- WCoB in Pnma, pH: 7: a Pourbaix diagram (r2SCAN, with tabulated energies of ions and oxides) Pourbaix decomposition energy at pH 7 and 0 V 0.94 eV atom⁻¹, atomic fraction lost to dissolution or gas evolution at pH 7 and 0 V (excluding O and H) 100 %, volume of O-bearing solid corrosion products normalized to the volume of material consumed (pH 7, 0 V) 0.0
- B4Mn3W3 in Amm2, no. 38: DFT-r2SCAN maximum local magnetic moment 2.48 μ_B, spontaneous magnetization 0.00 T, absolute DOS spin polarization at E_F 0.00 %, E(lowest non-FM order) − E(FM) -13 meV per magnetic atom
- NScZr in P-6m2, no. 187, B in an interstitial position (B_i): DFT-r2SCAN B binding energy (one added atom) 0.62 eV, relaxation volume of one B interstitial 9.9 Å³, change in the cell's net magnetic moment due to a single boron interstitial 1.1 μ_B
- AsKSe2 in Cc, no. 9: r2SCAN+rVV10 minimum site-exchange energy of two unlike atoms 0.51 eV
- Ag2CdSnSe2S2 in C2: r2SCAN+rVV10 bulk modulus B 55 GPa
- Mg8ZnN6 in C222: DFT-HSE06 mean atomic volume 12.4 Å3/atom
- Al5Co2 in P63/mmc, no. 194, P in an interstitial position (P_i): DFT-r2SCAN P binding energy (one added atom) -1.88 eV, relaxation volume of one P interstitial 15.9 Å³, change in the cell's net magnetic moment due to a single phosphorus interstitial 0.00 μ_B
- AgInMg2Se4 (110) surface in Pmn21, no. 31: DFT-r2SCAN surface energy 0.37 J m⁻²